First-principles data

Formula & Space group & Case & Method & Result & lab value \\
\hline
BaPt2Ga2 & P4/nmm & - & r²SCAN+D3(BJ)+SOC & volume per atom 21 Å³/atom & - \\
beta-InSe & - & - & HISS & calculated largest energy gap near the Fermi level 1.558 eV; calculated occupied-unoccupied gap 1.558 eV & band gap = 1.27 eV (300 K, optical absorption) \\
BiIn2Sb3Te9 & Cm & 2D form, thickness of 2 layers & r²SCAN+D3(BJ) & calculated smallest direct gap 0.276 eV & - \\
BaCa2As2O8 & R-3 & neutral As vacancy, 26-atom cell & optB88-vdW & net μ_spin per cell 1 μ_B & - \\
HfInSe2 (hafnium indium selenide) & R3m & neutral Vac_{Hf} defect, 28-atom supercell, elemental reference states & DFT-PBEsol & E_form 2.9 eV & - \\
Si3Ge2Sn & Pmm2 & - & AM05 & calculated occupied-unoccupied gap 0.019 eV & - \\
ordered InAs0.25Sb0.75 & P-1 & neutral In_{Sb} defect (site 2 of 2), 32-atom simulation cell & AM05 & density of states within about 0.4 eV of the Fermi energy 0.499 states/eV per atom & - \\
BeGePAs & I212121 & neutral Ge_{P} defect, 64-atom simulation cell & r²SCAN+D3(BJ)-ATM & calculated largest energy gap near the Fermi level 0.779 eV; calculated occupied-unoccupied gap 0.000 eV & - \\
intermetallic Ta3WCo8 & P3m1 & neutral Vac_{Ta} defect (next to 12 Co and 4 Ta), 36-atom simulation cell & DFT-PBEsol & density of states within about 0.4 eV of the Fermi energy 1.392 states/eV per atom; degree of spin polarisation around E_F -7.16 %; net μ_spin per cell 9.585 μ_B; largest local spin magnetic moment μ_spin 0.641 μ_B & - \\
Ba3In4Ge2 (barium indium germanide) & C2/m & - & DFT-PBEsol & K_0 33 GPa & - \\
Li2CdGeS4 & Pmn21 & - & DFT-HSE06 & calculated largest energy gap near the Fermi level 3.464 eV; calculated occupied-unoccupied gap 3.464 eV & band gap = 3.05 eV (powder, diffuse reflectance) \\
intermetallic PdAu3Cu2In3 & P-62m & neutral Vac_{In} defect, 27-atom supercell, elemental reference states & DFT-r2SCAN & E_form 0.7 eV & - \\